Simulation summary

Task: estimate the r²SCAN result for Hf4WN4 in I4/m, #87.
Answer: cell parameter a 6.974 Å, c 4.510 Å, mass density 14.44 g/cm³, ⟨dNN⟩ 2.190 Å, distance from tungsten to the closest atom in its first coordination shell 2.229 Å and largest W–ligand distance in the first coordination shell 2.229 Å

Task: estimate the r2SCAN+D3(BJ) result for C12H12CrO6 in R3, #146.
Answer: cell parameter a 12.35 Å, mass density 1.690 g/cm³, ⟨dNN⟩ 1.136 Å, distance from hydrogen to the closest atom in its first coordination shell 0.985 Å and largest H–ligand distance in the first coordination shell 1.094 Å
Measurements on C12H12CrO6 (R3) find a = 12.698, c = 6.858 Å (293 K, diffraction).

Task: estimate the rVV10 result for C6H15N3O7 in P21, #4 (P = 0.5 GPa).
Answer: cell parameter a 7.462 Å, lattice parameter b 5.442 Å, c 12.73 Å, mass density 1.555 g/cm³, ⟨dNN⟩ 1.130 Å and distance from oxygen to the closest atom in its first coordination shell 1.089 Å
Experiment gives C6H15N3O7 (P21) a = 7.851, b = 5.441, c = 12.806 Å (X-ray diffraction, on the paper's own axes).

Task: estimate the r2SCAN+D3(BJ) result for TaSe2 in R-3m, #166 ((0001) plane strained biaxially by +1.6%).
Answer: cell parameter a 3.537 Å, c 19.09 Å, mass density 8.160 g/cm³, ⟨dNN⟩ 2.601 Å, distance from selenium to the closest atom in its first coordination shell 2.601 Å and largest Se–ligand distance in the first coordination shell 2.601 Å
When unstrained TaSe2 (CdCl2 type, R-3m) is measured, a = 3.446, c = 19.101 Å (X-ray powder diffraction) and the density is 8.593 g/cm³ (powder, X-ray density).

Q: What does PBEsol give for hexagonal LiO?
A: The cell parameter a is 3.124 Å, the c is 7.571 Å, the mass density is 2.382 g/cm³ and the ⟨dNN⟩ is 1.787 Å.
When it is measured, a = 3.142, c = 7.65 Å (experimental geometry quoted from Föppl) and the density is 2.31 g/cm³ (hexagonal, 298 K).

Q: What does PBEsol give for CrTi2HfN4 in Cmmm, #65 (-0.5% uniaxial deformation along [010])?
A: The cell parameter a is 5.923 Å, the lattice parameter b is 8.436 Å, the c is 3.051 Å, the mass density is 8.327 g/cm³, the ⟨dNN⟩ is 2.091 Å and the distance from titanium to the closest atom in its first coordination shell is 2.110 Å.

Q: What does r²SCAN give for MgV2ZrO6 in R3, #146 (spin-paired calculation)?
A: The cell parameter a is 5.121 Å, the c is 13.73 Å, the mass density is 5.005 g/cm³ and the ⟨dNN⟩ is 1.971 Å.

Task: estimate the r²SCAN result for Hf2TaGe2 in P4/mbm, #127.
Answer: cell parameter a 6.918 Å, c 3.731 Å, mass density 12.71 g/cm³ and ⟨dNN⟩ 2.636 Å

Q: What does r²SCAN give for Ba2MgBi2 in Cmc21, #36?
A: The cell parameter a is 5.006 Å, the lattice parameter b is 18.73 Å, the c is 8.635 Å, the mass density is 5.881 g/cm³ and the ⟨dNN⟩ is 3.197 Å.

Q: What does r²SCAN give for NaLi2CrO4 in I-42m, #121?
A: The cell parameter a is 4.949 Å, the c is 7.329 Å, the mass density is 2.829 g/cm³ and the ⟨dNN⟩ is 1.855 Å.

Q: What does PBEsol give for β-cristobalite SiO2 in I-42d, #122?
A: The cell parameter a is 5.002 Å, the c is 7.352 Å, the mass density is 2.170 g/cm³ and the ⟨dNN⟩ is 1.621 Å.
When SiO2 (I-42d) is measured, a = 5.07, c = 7.17 Å (β-cristobalite). When SiO2 (hexagonal) is measured, the density is 2650 kg/m³ (298 K).

Q: What does r²SCAN give for Hf2SnSiO8 in P2/m?
A: The cell parameter a is 4.636 Å, the lattice parameter b is 3.095 Å, the c is 9.362 Å, the mass density is 7.812 g/cm³, the ⟨dNN⟩ is 1.941 Å and the cell angle beta (conventional cell) is 91.50 °.